DFT results

[HSE06] D03 Fe3Ge, uniaxial [111] strain of +1.2%: atomic volume = 13 Å³ per atom; vs expt.: unstrained Fe3Ge (P63/mmc): volume = 12.21 Å³/atom (diffraction)
[PET-MAD-S 1.6 (machine-learned potential)] CsAt (Pm-3m, cubic): atomic volume = 56 Å³ per atom
[MS-PBEl] Pb2AlNaO6 (R3, rhombohedral): atomic volume = 13 Å³ per atom
[PBEsol] ordered RuGa0.5Al0.5 (Fm-3m, cubic): atomic volume = 13 Å³ per atom
[r2SCAN] CoTiGe (P-62m, hexagonal), +2.4% (0001) biaxial strain (remark: doubtful): atomic volume = 14 Å³ per atom
[MS0] Al3AgAs2Se2 (P-4m2, tetragonal): atomic volume = 24 Å³ per atom
[MACE-MPA-0 (machine-learned potential)] Sn2Na2O5 (C2/m, monoclinic): atomic volume = 17 Å³ per atom
[PBEsol+D3] TlPbRbBr6 (P312, trigonal), +0.75% (11-20) biaxial strain (remark: doubtful: it relaxed to a cell whose proportions differ from the given one's by over 8%): atomic volume = 36 Å³ per atom
[EAM (force field)] AlTi (P6_3/mmc, hexagonal): atomic volume = 17 Å³ per atom
[PBEsol] CuAg4 (I4/mmm, tetragonal): atomic volume = 16 Å³ per atom
[r2SCAN+D3(BJ)] ReWMoS5Te (Cm, monoclinic): atomic volume = 19 Å³ per atom
[PBEsol] CuLa2O2 (I4/mmm, tetragonal): atomic volume = 20 Å³ per atom
[r2SCAN] CuLaBaO4 (I4mm, tetragonal): atomic volume = 14 Å³ per atom
[r2SCAN+rVV10+SOC] Pt2LaGe2 (I4/mmm, tetragonal): atomic volume = 19 Å³ per atom
[LDA] SnTe2 (P-3m1, trigonal): atomic volume = 29 Å³ per atom
[PBEsol] Ag2O (Fm-3m, cubic): atomic volume = 15 Å³ per atom; vs expt.: Ag2O (Pn-3m): volume = 17.98 Å³/atom (diffraction)
[HSEsol] Si (Ia-3), -0.5% biaxial strain in the (111) plane: atomic volume = 18 Å³ per atom; vs expt.: unstrained Si (Ia-3): volume = 18.26 Å³/atom (diffraction)
[r2SCAN] Co9TiTa2 (P-3m1, trigonal), -3% (0001) biaxial strain: atomic volume = 11 Å³ per atom
[PET-OMat-S (machine-learned potential)] Bi3Ga3Cd3SeS2 (Cm, monoclinic): atomic volume = 31 Å³ per atom
[SOGGA] ordered Cd0.75Hg0.25SbAs0.75P0.25 (R3m, rhombohedral): atomic volume = 23 Å³ per atom
[OFR2] Mo5WC6 (P-6m2, hexagonal): atomic volume = 10 Å³ per atom
[PBEsol] Ti3Sb (Cmcm, orthorhombic): atomic volume = 17 Å³ per atom; vs expt.: Ti3Sb (Pm-3n): volume = 17.76 Å³/atom (diffraction)
[SevenNet-l3i5 (machine-learned potential)] TaTiK2O6 (Fm-3m, cubic): atomic volume = 13 Å³ per atom
[r2SCAN+SOC] CuLi3Cl4 (R3m, rhombohedral): atomic volume = 20 Å³ per atom